formula; space group; system; experiment; method; remark; result
MnRh6Co; P-6m2; -1.2% uniaxial strain along [1-100]; -; PBE; -; "density of states N(E) averaged over approximately E_F ± 0.2 eV 1.407 states/eV per atom; spin polarization ratio near the Fermi energy -20.95 %; max. atomic spin moment m_s 3.014 μB; total energy per atom referenced to zero strain 1.941 meV atom⁻¹; uniaxial normal stress (compression negative) -3.754 GPa"
tetragonal HfLaNaO6Sn; I-4; -1.6% strain applied along the [110] axis; -; MS2; -; CBM effective mass 0.67 m_e
CaTaNb2O6; Amm2; on the lattice of BaTaNb2O6; -; LDA; doubtful; density of states N(E) averaged over approximately E_F ± 0.2 eV 0.321 states/eV per atom
hexagonal S2Te2WZr; P-6m2; constrained to the WReS2Te2 lattice; -; LDA; -; calculated VBM–CBM gap 0.00 eV
wurtzite GaN; P63mc; +3% biaxial strain in the (11-20) plane; unstrained GaN (P63mc): highest zone-centre phonon 692 cm⁻¹ (300 K, inelastic x-ray scattering); LDA; without LO-TO splitting; maximum zone-center phonon frequency (no LO-TO splitting) 650 cm-1
monoclinic Au2I2PTe3; Pm; under biaxial strain of -1% in the (001) plane; -; PBE; -; "density of states N(E) averaged over approximately E_F ± 0.2 eV 0.336 states/eV per atom; total energy per atom referenced to zero strain 1.336 meV atom⁻¹; mean in-plane stress σ_∥ (positive = tensile) -0.706 GPa"
tetragonal Pb3S2Se; I4/mmm; +0.5% strain applied along the [001] axis; -; PW91; -; calculated minimum direct band gap 0.391 eV
zinc-blende GaP; F-43m; -; volume 20.24 Å³/atom (diffraction); SCAN; -; average volume per atom 20.3 Å^3/atom
orthorhombic GdO3Sc; Pnma; -; a = 5.745, b = 7.929, c = 5.481 Å (diffraction, on the paper's own axes), density 6.638 g/cm³ (perovskite, from unit-cell volume); PBE; -; "a-axis length 5.783 Å; cell parameter along the b axis 8.025 Å; lattice constant c 5.517 Å; mass density 6.491 g cm⁻³; average nearest-neighbor distance 2.143 Å"
rock-salt AsLa; -; -; volume 28.72 Å³/atom (diffraction); PBEsol; -; average volume per atom 28.5 Å^3/atom
monoclinic HfO5W; Pm; -; -; mBJ; doubtful; CBM effective mass 0.93 m_e
monoclinic NiSi4TiZr2; Pm; -; -; MACE-MPA-0 (machine-learned potential); -; "Hill shear modulus 38.13 GPa; Hill-averaged Young's modulus 104.1 GPa; Voigt-Reuss-Hill Poisson ratio ν_VRH 0.365; aggregate compressional wave velocity V_P 5.762 km s⁻¹; transverse wave speed c_T in a polycrystalline solid 2.656 km s⁻¹; Θ_D (elastic) 358.0 K"
rhombohedral NaO3Ta; R3c; -; NaO3Ta (orthorhombic, Pnma): band gap 4.1 eV (direct); HSE06; -; calculated VBM–CBM gap 4.15 eV
tetragonal NbO4Sc; P-4m2; -; NbO4Sc (monoclinic wolframite-type, P2/c): band gap 4.8 eV (powder, UV-vis diffuse reflectance); HSE06; -; calculated minimum direct band gap 3.362 eV
cubic Li3NbS4; P-43m; constrained to the Li3CrS4 lattice; -; BLYP; -; "Hill shear modulus 6.55 GPa; Hill-averaged Young's modulus 16.74 GPa; elastic modulus C11 32.78 GPa; elastic modulus C12 2.41 GPa; elastic modulus C44 3.43 GPa"
trigonal C2SiTi; P3m1; +1% strain applied along the [0001] axis; -; PBE; -; calculated VBM–CBM gap 1.09 eV
CrNbN2; Fd-3m; -; -; AM05; doubtful: it includes the strain energy of another functional's geometry; E − E(P4/mmm ordering) 18.35 meV atom⁻¹
monoclinic CN4Zr5; C2/m; under biaxial strain of +3% in the (001) plane; -; PBEsol; -; "a-axis length 11.06 Å; cell parameter along the b axis 3.335 Å; lattice constant c 7.862 Å; mass density 6.946 g cm⁻³; average nearest-neighbor distance 2.275 Å; minimum first-shell distance around Zr 2.263 Å"
rhombohedral Bi2STe2; R3m; -; -; PBEsol+D3(BJ); -; hole effective mass (harmonic mean over directions) 0.152 m_e
In2Ga3ScN6; P3m1; -; -; RPBE; -; hole effective mass (harmonic mean over directions) 0.535 m_e
orthorhombic ordered Zr0.5Ti0.5O2; Pmn2_1; +1% strain applied along the [100] axis; -; PBE; -; "total energy per atom referenced to zero strain 0.808 meV atom⁻¹; uniaxial normal stress (compression negative) 1.399 GPa"
Ta3Sb; Pm-3n; -; -; PBEsol; doubtful; density of states N(E) averaged over approximately E_F ± 0.2 eV 0.369 states/eV per atom
Fe2CoNi; P4/mmm; -; -; r²SCAN; -; magnetic moment 2.11 μB per atom
tetragonal HfNbO4; I4_1md; -; -; PBEsol; -; density of states N(E) averaged over approximately E_F ± 0.4 eV 0.510 states/eV per atom
AlN; F-43m; -; AlN (P63mc): bulk modulus 205 GPa; PBEsol; -; incompressibility 202 GPa
CuGaO2; P4mm; -; -; PBE+U+D3(BJ); -; "density of states N(E) averaged over approximately E_F ± 0.2 eV 0.309 states/eV per atom; average v_F 5.599 10⁵ m/s"
tetragonal As2In6P3Sb; P-4m2; under 6 GPa pressure; -; PBEsol; -; average volume per atom 25.4 Å^3/atom
trigonal AlLiO2; P3m1; -; -; PBE; without LO-TO splitting; maximum zone-center phonon frequency (no LO-TO splitting) 857 cm-1
NbNiAl2; I-4m2; +3% biaxial strain in the (001) plane; -; r²SCAN; -; average volume per atom 14.9 Å^3/atom
Sc2O3; R3m; +2.4% uniaxial strain along [11-20]; -; CHGNet 0.3.0 (machine-learned potential); -; "total energy per atom referenced to zero strain 2.621 meV atom⁻¹; uniaxial normal stress (compression negative) 2.510 GPa"
orthorhombic STe2Zn3; C222; under biaxial strain of -2.4% in the (001) plane; -; PBEsol; -; "a-axis length 5.693 Å; cell parameter along the b axis 17.02 Å; lattice constant c 5.977 Å; mass density 5.545 g cm⁻³; average nearest-neighbor distance 2.430 Å; minimum first-shell distance around Zn 2.352 Å"
hexagonal LaRu3Si2; P6/mmm; -; -; LDA; -; density of states N(E) averaged over approximately E_F ± 0.2 eV 0.898 states/eV per atom